ordered Si1.5Ge0.5C in C2 / DFT-PBE / cell volume per atom: 14 A^3/atom
alpha-titanium nitride iodide in Pmmn / DFT (LDA) / cell volume per atom: 20 A^3/atom; vs lab value: volume 20.68 Å³/atom (diffraction)